crystal  space group  method  atomic volume [Å³ per atom]  experiment
triclinic Sn2Cu2O5  P-1, no. 2  r2SCAN+rVV10  11.8  -
Bi2Ge2S5  Pnma  r2SCAN+rVV10  23.0  -
NiCuSi2  Pmmn  r²SCAN  12.6  -
monoclinic HfBa3O5  P2_1/m, no. 11  r²SCAN  18.1  -
orthorhombic NiBSb2  Cmmm, no. 65  r2SCAN+rVV10  18.4  -
trigonal Bi4TeS5  P-3m1, no. 164  r2SCAN+rVV10  27.5  -
Cu2MoO3  P21/m  r²SCAN  12.9  -
triclinic BiAu2AgO  P1, no. 1  r2SCAN+rVV10  18.5  -
trigonal TiInN2  P3, no. 143  r²SCAN  12.9  -
monoclinic TiZr2InN5  Cm, no. 8  r²SCAN  14.6  -
rhombohedral Ta3CN  R3m, no. 160  r²SCAN  12.5  -
hexagonal MoPtS4  P6_3/mmc, no. 194  r2SCAN+rVV10  19.0  -
orthorhombic Ni4Si3  Pnma, no. 62  r²SCAN  11.4  -
monoclinic V5Si3 (pentavanadium trisilicide)  C2/m, no. 12  r²SCAN  13.1  V5Si3 (I4/mcm): volume = 13.21 Å³/atom (diffraction)
Ir2OS3  Cm  r2SCAN+rVV10  15.6  -
trigonal Ir5Os12B17  P3m1, no. 156  r²SCAN  10.4  -